DFT results

PBEsol predicts that 4H-silicon carbide (under uniaxial strain of -2% in the [0001] direction) has a V/N of 10 A^3/atom. Experimentally, unstrained SiC (R3m) has a volume of 10.33 Å³/atom (diffraction).

PBE predicts that CeLiBi (space group #216) has a density of 7.419 g/cm³, a ⟨dNN⟩ of 2.958 Å, an a of 6.831 Å and a mean distance d_avg of the 8 nearest atoms from the Li site of 2.958 Å.

PBEsol predicts that Zr2CN (space group #166) has a V/N of 12 A^3/atom.

rigid-ion Morse (force field) gives fresnoite (Ba2TiSi2O8) (under biaxial strain of +3% in the (001) plane) a V/N of 15 A^3/atom. Experiment gives unstrained Ba2TiSi2O8 (P4bm) a volume of 14.55 Å³/atom (diffraction).

LDA predicts that α-germanium monosulfide (under uniaxial strain of +1% in the [010] direction) has a calculated VBM–CBM gap of 1.0 eV. Experimentally, unstrained GeS (Pnma) has a band gap of 1.6 eV.

r2SCAN+rVV10 predicts that Ba2TiPbO6 (space group #38) (under uniaxial strain of -4.5% in the [100] direction) has a calculated VBM–CBM gap of 1.5 eV.

r2SCAN predicts that HfWN2 (space group #187) (under uniaxial strain of -2.4% in the [0001] direction) has a D(E) averaged from about 0.2 eV below to about 0.2 eV above EF of 0.369 states/eV per atom.

PBEsol gives silver orthoborate (space group #155) (under uniaxial strain of +1.2% in the [0001] direction) a calculated VBM–CBM gap of 0.0 eV.

MACE-MPA-0 (machine-learned potential) predicts that lithium orthogermanate (space group #63) has a formation energy per atom of -2.1 eV atom⁻¹.

PBE+D3(BJ) predicts that tetradymite-type Sb2SeTe2 (space group #166) (under biaxial strain of +0.8% in the (0001) plane) has an a of 4.220 Å, a lattice parameter c of 29.07 Å, a density of 6.419 g/cm³, a ⟨dNN⟩ of 2.993 Å, a minimum first-shell coordination distance d_min of Se of 3.000 Å and a first-shell Se bond distance (max.) of 3.000 Å. Experiment gives unstrained Sb2SeTe2 (rhombohedral tetradymite, R-3m) a = 4.178, c = 29.896 Å (300 K, hexagonal setting, powder XRD).

PBE predicts that Mg9Er2Mn4Pb8 (space group #8) has an a of 10.43 Å, a lattice parameter b of 15.06 Å, a lattice parameter c of 8.260 Å and a β (conventional cell) of 117.9 °.

rVV10 gives BN (space group P63/mmc) (+1% biaxial strain in the (0001) plane) an average electron effective mass of 0.56 m0.

HSE03 gives Ba2MnHgS4 (space group #123) (spins antiparallel between neighbouring (110) planes) a magnetic moment of 0.0 Bohr magnetons per atom.

MACE-MPA-0+D3(BJ) (machine-learned potential) predicts that Al4Se3S (space group #156) has a lowest Γ-point phonon frequency excluding acoustic modes (imaginary reported as negative) of 25.61 cm^-1.

PBE0 predicts that TlAlSb2 (space group P-4m2) (+4.5% shear strain between [100] and [001]) (remark: doubtful: the k-mesh, or the interpolation on it, may be too coarse) has a calculated VBM–CBM gap of 0.9 eV.

PBE predicts that SnSi4C5 (space group #119) (under biaxial strain of +1.5% in the (001) plane) has an a of 3.235 Å, a lattice parameter c of 22.45 Å, a density of 4.114 g/cm³, a ⟨dNN⟩ of 1.947 Å, a minimum first-shell coordination distance d_min of C of 1.913 Å and a first-shell C bond distance (max.) of 2.144 Å.